According to PBE, substitutional Cs on the K site (CsK) (site 2 of 3) in K3SbO4 (P2/c) (1 in 12) has a calculated widest gap near the Fermi level of 1.719 eV and a calculated gap between filled and empty levels of 1.719 eV.

At the rev-vdW-DF2 level, ordered W0.75Mo0.25S2 (Pmm2) shows a calculated widest gap near the Fermi level of 0.880 eV and a calculated gap between filled and empty levels of 0.880 eV. In experiments on W0.75Mo0.25S2 (alloy, P63/mmc), the band gap is 2.27 eV (1 layer, 300 K, scanning tunnelling spectroscopy).

At the PBE level, ordered Sn0.25Ge0.25Si0.5O2 (Pmmm) shows a calculated widest gap near the Fermi level of 2.197 eV and a calculated gap between filled and empty levels of 2.197 eV.

At the HSE06@PBE level, S substituting for Se (site 1 of 2) in gamma-InSe (R3m) (1 in 14) shows a calculated widest gap near the Fermi level of 0.913 eV and a calculated gap between filled and empty levels of 0.913 eV. In the lab, undoped InSe (γ, R3m) shows a band gap of 1.29 eV.

According to HSE06, substitutional Zn on the Al site (ZnAl) (site 3 of 4) in ordered AlTe0.25Se0.25S0.5 (P3m1) (1 in 16) has a calculated widest gap near the Fermi level of 0.441 eV and a calculated gap between filled and empty levels of 0.000 eV.

According to r²SCANh, neutral interstitial S (S_i) in MoSeS (P-3m1) (under +3.6% of biaxial strain in the (0001) plane (on the ordered crystal's own axes), 24-atom cell) (remark: doubtful: the cells may differ in a second way, such as a distortion that only some of them made, so their differences needn't come from the stated change) has a calculated widest gap near the Fermi level of 0.393 eV and a calculated gap between filled and empty levels of 0.393 eV. In experiments on MoSeS (Janus 1H monolayer, P3m1), the optical gap is 1.75 eV (monolayer, 77 K, photoluminescence).

According to r2SCAN, substitutional H on the F site (HF) in CrCaF4 (I4/mcm) (1 in 16) has a calculated widest gap near the Fermi level of 2.217 eV and a calculated gap between filled and empty levels of 2.217 eV.

At the mBJ level, neutral H at an interstitial site (H_i) in ordered Mg0.75Zn0.25O (Pm-3m) (32-atom cell) shows a calculated widest gap near the Fermi level of 2.586 eV and a calculated gap between filled and empty levels of 0.029 eV.